Q: What does RPBE give for fcc metallic silver?
A: The bulk modulus B is 72 GPa.
Experimentally, Ag (Fm-3m) has a bulk modulus of 101 GPa.

Q: What does r²SCAN give for phosphorus on the sulfur site (P_S) (next to 1 Mg and 3 Zn) in ordered Mg0.5Cd0.25Zn0.25S in R3m (1 of 16 replaced) (remark: doubtful)?
A: The M_tot per cell is 1.001 μ_B and the maximum spin magnetic moment on a single atom is 0.310 μ_B.

Task: estimate the r²SCAN+rVV10 result for ordered Ga0.5Al0.25In0.25As0.25Sb0.75 in Cm (remark: doubtful: it includes the strain energy of another functional's geometry).
Answer: E_form -0.24 eV per atom

Task: estimate the HSEsol result for the (11-20) surface of Al2NP in P3m1 (3.5 Å film).
Answer: ionization potential (IP) 6.42 eV

Q: What does GGA-PBEsol give for a KTlBr2(11-20) slab in P-3m1 (9.0 Å slab)?
A: The conduction band minimum below the vacuum level is 2.37 eV.

Task: estimate the PET-OMat-S (machine-learned potential) result for Be2Co4GaGe in R-3m.
Answer: G_VRH 98.88 GPa, Young's modulus (Voigt–Reuss–Hill average) 254.6 GPa, elastic stiffness c11 344.3 GPa, elastic stiffness c12 135.2 GPa, elastic stiffness c13 118.5 GPa and elastic stiffness c33 360.9 GPa

Task: estimate the GGA-PBEsol result for a neutral scandium-on-gallium antisite (Sc_Ga) in ordered Ga0.25Sc0.75N in Pmmm (supercell of 32 atoms).
Answer: average nearest-neighbor outward relaxation at the defect site 0.018 Å and largest displacement magnitude among host-lattice atoms 0.044 Å

Task: estimate the GGA-PBE result for a CSi4(010) slab in C2/m (7.0 Å slab).
Answer: density of states within about 0.2 eV of the Fermi energy 0.157 states/eV per atom

Task: estimate the GGA-PBE result for a CoCu(11-20) slab in P-6m2 (7.5 Å slab).
Answer: electron work function 4.40 eV

Q: What does rev-vdW-DF2 give for the (11-20) surface of Al2CS in R-3m (4.8 Å film)?
A: The electron work function is 4.13 eV.

Q: What does revTPSS give for TiRe2 in P63/mmc?
A: The density of states within about 0.4 eV of the Fermi energy is 1.092 states/eV per atom.

Q: What does r²SCAN give for C substituting for N (site 3 of 3) in TaNb4N5 in P-6m2 (20% C)?
A: The density of states within about 0.4 eV of the Fermi energy is 0.305 states/eV per atom.

Task: estimate the GGA-PBEsol result for an Ir2SbAsS2(001) slab in P21 (5.9 Å slab).
Answer: mean distance to the closest neighbouring atom 2.346 Å, slab thickness between the outermost nuclei 4.597 Å and minimum nearest-neighbour distance 2.274 Å

Task: estimate the r²SCAN result for PdNiGeSi in Pmm2.
Answer: density of states within about 0.2 eV of the Fermi energy 0.293 states/eV per atom and Fermi velocity averaged over the Fermi surface 6.475 10⁵ m/s

Q: What does HSE06@PBE give for a B1 calcium monoselenide(001) slab (11.9 Å slab)?
A: The ionization potential (IP) is 5.42 eV.

Q: What does r²SCAN+D4 give for a neutral vacant phosphorus site (Vac_P) in zincblende indium monophosphide (supercell of 32 atoms) (remark: doubtful)?
A: The M_tot per cell is 0.296 μ_B and the maximum spin magnetic moment on a single atom is 0.022 μ_B.

Task: estimate the GGA-PBE result for In2AlP2As in Cm.
Answer: average electron effective mass 0.07 m₀

Task: estimate the rev-vdW-DF2 result for NbWSe4 in C2/m.
Answer: E_form -0.70 eV per atom

Task: estimate the SevenNet-l3i5 (machine-learned potential) result for Sc3InN4 in Cmmm.
Answer: atomic volume 12.0 A^3/atom

Q: What does GGA-PBE give for a neutral vacant magnesium site (Vac_Mg) (8-fold site) in Mg3Li2Au in P-3m1 (vs. pure elements, 36 atoms/cell) (remark: doubtful: it includes the strain energy of another functional's geometry)?
A: The formation enthalpy is 1.04 eV.

Task: estimate the r²SCAN result for antimony on the niobium site (Sb_Nb) in niobium monohydride in I4/mmm (1 of 16 replaced).
Answer: ΔE_sub 1.46 eV

Q: What does PET-OMat-S (machine-learned potential) give for ordered InBr0.5I0.5 in C2/m?
A: The E_form is -0.69 eV per atom.

Task: estimate the PBE+D3(BJ) result for β-indium(II) selenide in P63/mmc.
Answer: E_form -0.48 eV per atom
In experiments on InSe (R3m), the formation enthalpy is -118 kJ/mol (at 298 K).

Q: What does GGA-PBEsol give for the (111) surface of diamond cubic Si in Fd-3m (12.5 Å film, hydrogen-capped)?
A: The conduction band minimum below the vacuum level is 3.87 eV.